formula  space group  system  theory  remark  result  expt.
Ba2Pd7ZnP3  I-4m2  -  r2SCAN  -  magnetic moment 0.00 μB/atom  -
InBi3Se6  Pm  -  r2SCAN  -  clamped-ion permittivity ε_∞ computed with the r2SCAN functional 13.63  -
theta-Al13Fe4  C2/m  -  r2SCAN  -  shear modulus 85 GPa; tensile modulus 207 GPa  -
Pt4Ge  Cmmm  -  r2SCAN  -  mass density 17.60 g/cm^3; energy above the lowest-energy combination of other phases 17 meV atom⁻¹; E_coh 5.56 eV atom⁻¹; D(E_F) 0.47 per eV per atom  -
Pd2Si  I4/mmm  -  r2SCAN  -  heat of formation -0.62 eV atom⁻¹  Pd2Si (P-62m): formation enthalpy = -240.2 kJ/mol
γ-Ti3O5 (11-2) surface  -  -  r2SCAN+rVV10  perhaps lowered by a distortion  E_surf 1.37 J/m²  -
Ni6NbTe2  I-4m2  -  r2SCAN  -  shear modulus 40 GPa; tensile modulus 108 GPa  -
Ta5H3  P1  -  r2SCAN  -  mass density 15.42 g/cm^3; energy above the lowest-energy combination of other phases 10 meV atom⁻¹; E_coh 6.04 eV atom⁻¹; D(E_F) 0.42 per eV per atom  -
orthorhombic SnCaO3  -  -  r2SCAN+U  -  calculated energy gap 3.25 eV  band gap = 4.4 eV (orthorhombic perovskite)
B2 AgMg (210) surface  Pm-3m  -  r2SCAN  -  vacuum work function 3.88 eV  -
YAl7N8  Cm  Be on Al's site  the study of a defect (r2SCAN, against HSE06's band edges)  -  defect formation energy for a midgap Fermi level, minimized over the allowed atomic chemical potentials 1.17 eV  -
Pd2B  Pnnm  -  r2SCAN  -  calculated energy gap 0.00 eV  -
LiSc3Te4  I4/mmm  -  r2SCAN  100% if the elements aren't told apart  largest {hkl} Wulff area fraction 66 %  -
NbCrCa2O6  P21/c  -  HSE06  -  calculated minimum direct energy gap 3.77 eV  -
Ru4BaSb12 (310) surface  Im-3  -  r2SCAN  -  E_surf 1.01 J/m²  -
BaAu2In2  Pnma  -  r2SCAN  -  mean atomic volume 26.2 Å³/atom  volume = 25.51 Å³/atom (293 K, diffraction)